Computed values

SnGe₃ in Pmn2₁, No. 31
functional: r2SCAN
average volume per atom: 25.7 Å³/atom

LiZrPdAl in F-43m
functional: SCAN
average volume per atom: 15.8 Å³/atom

AgCuHgSnTe₄ in I4̄, No. 82, P = 2 GPa
functional: PET-OMAD-S (machine-learned potential)
average volume per atom: 30.0 Å³/atom

fluorite-type SrF₂
functional: PET-MAD-S 1.6 (machine-learned potential)
average volume per atom: 16.2 Å³/atom
measured: volume = 16.26 Å³/atom (diffraction)

Pb₃Zn₃Se₅Te in P3m1, No. 156
functional: LDA
average volume per atom: 29.0 Å³/atom

Pb2Zn3STe4 in R3m
functional: PET-OMAD-S+D3(BJ) (machine-learned potential)
average volume per atom: 30.4 Å³/atom

Mg₃Cd₃Se₂Te₄ in P3m1, No. 156, (0001) in-plane biaxial strain of -0.5%
functional: LDA
average volume per atom: 30.8 Å³/atom

RhPt2 in Immm
functional: r2SCAN-L
average volume per atom: 15.1 Å³/atom

In₄SSe₃Te₂ in R3m, No. 160
functional: r2SCAN+D3(BJ)
average volume per atom: 26.7 Å³/atom

Sn4SSe7 in P3m1
functional: rVV10
average volume per atom: 26.6 Å³/atom

LiSrP in P4/nmm, No. 129
functional: PET-MAD-S 1.6 (machine-learned potential)
average volume per atom: 21.8 Å³/atom

ScInS2 in P63/mmc
functional: r2SCAN+rVV10
average volume per atom: 22.2 Å³/atom

LiMg₂AlO₄ in I4̄2m, No. 121
functional: PBEsol
average volume per atom: 11.1 Å³/atom

Cd3Hg2Se5 in I-4m2
functional: r2SCAN
average volume per atom: 29.1 Å³/atom

Sr₃MgO in Pm3̄m, No. 221
functional: r2SCAN+D3(BJ)
average volume per atom: 29.5 Å³/atom

TaNb₂Sb₃ in Imm2, No. 44, P = 1.5 GPa
functional: r2SCAN
average volume per atom: 21.0 Å³/atom

CrB-type NbB in Cmcm, No. 63
functional: optB88-vdW
average volume per atom: 11.5 Å³/atom
measured: volume = 11.39 Å³/atom (diffraction)

ZrTiS₄ in Imma, No. 74
functional: SevenNet-0 (machine-learned potential)
average volume per atom: 21.8 Å³/atom

Ge₅Si in I4̄m2, No. 119
functional: PET-OMAD-S (machine-learned potential)
average volume per atom: 22.2 Å³/atom

RhCo₄ in I4/m, No. 87
functional: BEEF-vdW
average volume per atom: 11.9 Å³/atom

SnSi3CGe3 in R3m
functional: HSE06
average volume per atom: 19.9 Å³/atom

Ti₄Ta₄CrMo in P1̄, No. 2, (001) in-plane biaxial strain of -3.6%
functional: PET-MAD-S 1.6 (machine-learned potential)
average volume per atom: 16.1 Å³/atom

BaAg2S2 in P-3m1
functional: SevenNet-l3i5 (machine-learned potential)
average volume per atom: 24.7 Å³/atom
measured: volume = 23.97 Å³/atom (diffraction)

SrPb₂O₂I₂ in C2/m, No. 12
functional: vdW-DF-cx
average volume per atom: 28.2 Å³/atom